Relaxed structures from a DFT study of Gd on Al's site in AlP (F-43m)

They can include metastable forms and reference structures, such as a clean host or a free molecule. Learned potentials proposed many of the starting structures, and made any amorphous part.

A periodic cell (Al26GdP27), relaxed in DD-RSH-CAM with forces of up to 0.14 eV/Å left:
54
Lattice="-8.2175 0 8.2175 0 8.2175 8.2175 -8.2175 8.2175 0" pbc="T T T"
Al -0.02 2.761 2.748
P -4.124 4.124 4.094
P -6.862 6.857 4.098
P -9.603 9.594 4.103
Al -2.752 2.752 5.466
Al -5.494 5.483 5.473
Al -8.233 8.219 5.471
Al -5.481 10.947 5.466
P -6.863 4.117 6.839
P -9.604 6.847 6.833
P -4.123 6.857 6.839
P -12.332 9.595 6.833
P -6.856 9.591 6.834
P -9.594 12.337 6.841
Al -5.468 2.762 8.197
Al -2.808 5.43 8.204
Al -8.229 5.485 8.208
Al -10.964 8.219 8.203
Al -5.494 8.218 8.212
Al -8.229 10.951 8.206
Al -2.752 10.96 8.214
Gd -8.194 16.256 8.242
P -9.597 4.117 9.574
P -6.855 6.847 9.582
P -12.337 6.856 9.574
P -9.6 9.592 9.579
P -4.127 9.596 9.578
P -12.348 12.305 9.581
P -6.867 12.34 9.57
P -14.952 9.739 9.698
P -9.814 14.869 9.781
Al -10.962 5.484 10.943
Al -5.488 5.469 10.948
Al -8.225 8.218 10.943
Al -5.494 10.965 10.944
Al -13.682 8.23 10.97
Al -2.797 8.231 10.99
Al -10.97 10.946 10.956
Al -8.235 13.647 11.003
P -9.596 6.857 12.315
P -12.328 9.574 12.327
P -6.86 9.595 12.312
P -15.073 12.305 12.305
P -9.594 12.297 12.338
P -12.334 15.059 12.319
Al -8.23 5.43 13.629
Al -5.446 8.232 13.64
Al -10.971 8.226 13.683
Al -8.224 10.96 13.685
Al -10.965 13.681 13.689
P -14.872 14.871 14.842
P -9.678 9.686 14.979
P -12.316 12.297 15.061
Al -13.651 13.647 16.42

A periodic cell (Al26GdP27, charge +1, net moment 1 μB), relaxed in DD-RSH-CAM with forces of up to 0.12 eV/Å left:
54
Lattice="-8.2175 0 8.2175 0 8.2175 8.2175 -8.2175 8.2175 0" pbc="T T T"
Al -5.509 2.835 2.715
Al -2.853 0.158 2.832
Al -8.251 5.428 2.869
P -4.123 4.167 4.1
P -6.872 6.879 4.115
P -9.596 9.652 4.146
Al -5.391 0.159 5.373
Al -2.734 2.838 5.488
Al -10.947 5.474 5.495
Al -5.507 5.497 5.484
Al -8.24 8.239 5.49
Al -5.482 10.937 5.465
P -6.864 4.114 6.844
P -9.594 6.859 6.848
P -4.141 6.877 6.849
P -6.872 9.619 6.85
P -12.292 9.654 6.845
P -9.567 12.44 6.873
Al -5.528 2.715 8.207
Al -13.572 5.428 8.193
Al -2.882 5.437 8.226
Al -8.23 5.475 8.212
Al -10.95 8.239 8.202
Al -5.512 8.237 8.22
Al -2.704 10.919 8.216
Al -8.231 10.995 8.21
Gd -8.2 15.836 8.239
P -6.895 12.44 9.547
P -9.598 4.113 9.578
P -12.324 6.878 9.57
P -6.867 6.858 9.575
P -15.076 9.572 9.578
P -9.591 9.62 9.571
P -4.169 9.651 9.575
P -12.393 12.267 9.599
P -9.983 14.844 9.963
Al -8.232 2.712 10.911
Al -10.956 5.497 10.936
Al -5.512 5.475 10.929
Al -8.221 8.238 10.93
Al -13.703 8.236 10.955
Al -10.976 10.938 10.96
P -9.591 6.878 12.301
P -12.334 9.572 12.325
P -6.866 9.651 12.274
P -15.06 12.265 12.264
P -12.339 15.044 12.321
P -9.616 12.259 12.384
Al -8.213 5.435 13.558
Al -10.966 8.23 13.694
Al -8.227 10.917 13.74
P -14.694 14.841 14.675
P -12.275 12.259 15.042
P -9.583 9.545 15.08

A periodic cell (Al26GdP27, charge -2), relaxed in DD-RSH-CAM:
54
Lattice="-8.2175 0 8.2175 0 8.2175 8.2175 -8.2175 8.2175 0" pbc="T T T"
Gd -8.196 8.182 0.024
Al -10.969 8.214 2.757
Al -5.476 8.209 2.751
P -4.11 4.11 4.106
P -6.857 6.857 4.102
P -9.582 9.594 4.103
Al -8.216 2.764 5.471
Al -0.011 5.439 5.451
Al -10.936 5.477 5.499
Al -5.49 5.491 5.479
Al -8.21 8.22 5.486
Al -2.737 8.208 5.471
Al -10.949 10.937 5.484
P -6.836 4.128 6.833
P -4.105 6.852 6.849
P -6.838 9.607 6.834
P -9.587 12.323 6.849
P -9.577 6.868 6.862
P -12.337 9.59 6.854
Al -10.956 2.764 8.217
Al -5.472 2.77 8.215
Al -8.216 5.469 8.218
Al -10.945 8.221 8.228
Al -5.487 8.222 8.206
Al -8.216 10.943 8.217
Al -10.975 13.66 8.209
Al -5.465 13.661 8.222
P -9.6 4.129 9.601
P -12.336 6.857 9.578
P -6.855 6.87 9.573
P -9.595 9.606 9.599
P -4.1 9.593 9.579
P -12.341 12.333 9.583
P -6.85 12.325 9.582
P -14.912 9.766 9.748
P -9.75 14.882 9.753
Al -10.951 5.493 10.949
Al -5.497 5.481 10.938
Al -5.491 10.938 10.947
Al -8.222 2.774 10.973
Al -8.223 8.22 10.951
Al -10.955 10.966 10.967
Al -8.208 13.656 10.982
P -9.583 6.853 12.327
P -12.322 9.576 12.33
P -6.854 9.595 12.33
P -15.067 12.34 12.306
P -12.325 15.067 12.328
P -9.584 12.335 12.35
Al -5.469 8.214 13.677
Al -13.695 10.967 13.687
P -9.72 9.738 14.927
P -14.91 14.884 14.896
P -12.309 12.33 15.071
